Calculated properties

Q: What does PBE+U give for Sr2RuFeO6 (I4/mmm)?
A: The cell volume per atom is 12 Å3/atom.

Q: What does PET-OMAD-S+D3(BJ) (machine-learned potential) give for InTe (P63/mmc)?
A: The cell volume per atom is 33 Å3/atom.
In the lab, InTe (Fm-3m) shows a volume of 29.22 Å³/atom (diffraction).

Q: What does PET-OMat-S (machine-learned potential) give for WNbAl10 (P312) (-3% uniaxial strain along [0001])?
A: The cell volume per atom is 16 Å3/atom.

Task: estimate the PET-MAD-S 1.6+D3(BJ) (machine-learned potential) result for InGaSSe (P-3m1) (+1.2% biaxial strain in the (0001) plane).
Answer: cell volume per atom 26 Å3/atom

Q: What does DFT (r2SCAN) give for HfTa2W2C5 (Imm2)?
A: The cell volume per atom is 11 Å3/atom.

Q: What does PBE+D3(BJ) give for BiSb3S2Te4 (R3m)?
A: The cell volume per atom is 29 Å3/atom.

Q: What does DFT (PBE) give for Hf2NbC2N (P3m1)?
A: The cell volume per atom is 12 Å3/atom.

Q: What does PET-OMat-S (machine-learned potential) give for quartz (SiO2) (P3121) (+2.4% biaxial strain in the (0001) plane)?
A: The cell volume per atom is 14 Å3/atom.
When unstrained SiO2 (P3221) is measured, the volume is 12.55 Å³/atom (diffraction).

Task: estimate the rev-vdW-DF2 result for WMoTe4 (P-6m2) (at 4 GPa).
Answer: cell volume per atom 24 Å3/atom

Task: estimate the PET-OMat-S (machine-learned potential) result for Be4La2YScO10 (P1).
Answer: cell volume per atom 11 Å3/atom

Task: estimate the DFT (PBEsol) result for marcasite FeTe2 (Pnnm) (+1% uniaxial strain along [010]).
Answer: cell volume per atom 21 Å3/atom
Experiment gives unstrained FeTe2 (Pnnm) a volume of 21.44 Å³/atom (diffraction).

Q: What does PBE+D3(BJ) give for MgSnO2 (Pmm2) (Pmm2 order with 75% unlike pairs)?
A: The cell volume per atom is 16 Å3/atom.

Q: What does PET-OMAD-S (machine-learned potential) give for orthorhombic PtSi (+1.5% biaxial strain in the (001) plane)?
A: The cell volume per atom is 15 Å3/atom.
In experiments on unstrained PtSi (Pnma), the volume is 14.79 Å³/atom (diffraction).

Q: What does MACE-MPA-0 (machine-learned potential) give for ScLuO3 (R3)?
A: The cell volume per atom is 13 Å3/atom.

Q: What does PBE+D3 give for LiAlBr4 (P-4m2)?
A: The cell volume per atom is 25 Å3/atom.

Q: What does DFT (r2SCAN) give for ordered Mg0.2Zn0.8O (I-4m2)?
A: The cell volume per atom is 12 Å3/atom.

Task: estimate the PBE+D3(BJ) result for ordered Mg0.5Zn0.5Cl2 (C2/m) (-1.6% biaxial strain in the (100) plane).
Answer: cell volume per atom 21 Å3/atom

Q: What does DFT (PBEsol) give for AgGaTe2 (Ama2)?
A: The cell volume per atom is 30 Å3/atom.
In the lab, AgGaTe2 (I-42d) shows a volume of 29.51 Å³/atom (diffraction).

Q: What does GFN1-xTB (tight binding) give for Ga3Al4As7 (R3m) (R3m order with 29% unlike pairs)?
A: The cell volume per atom is 23 Å3/atom.

Q: What does SevenNet-l3i5 (machine-learned potential) give for ordered W0.5Mo0.5O3 (Pmm2) (-0.75% uniaxial strain along [001])?
A: The cell volume per atom is 14 Å3/atom.

Q: What does DFT (PBE) give for Sc3TaO7 (C2221) (+2% biaxial strain in the (001) plane)?
A: The cell volume per atom is 12 Å3/atom.

Q: What does PBE+D3 give for BaSb2 (P6/mmm)?
A: The cell volume per atom is 36 Å3/atom.
In the lab, BaSb2 (P21/m) shows a volume of 35.13 Å³/atom (diffraction).

Task: estimate the DFT (PBEsol) result for K2TeBrF6 (Fm-3m) (at 4 GPa).
Answer: cell volume per atom 20 Å3/atom

Q: What does PET-OMat-S (machine-learned potential) give for CCTO (CaCu3Ti4O12) (-1.5% biaxial strain in the (111) plane)?
A: The cell volume per atom is 10 Å3/atom.
In the lab, unstrained CaCu3Ti4O12 (Im-3) shows a volume of 10.01 Å³/atom (diffraction).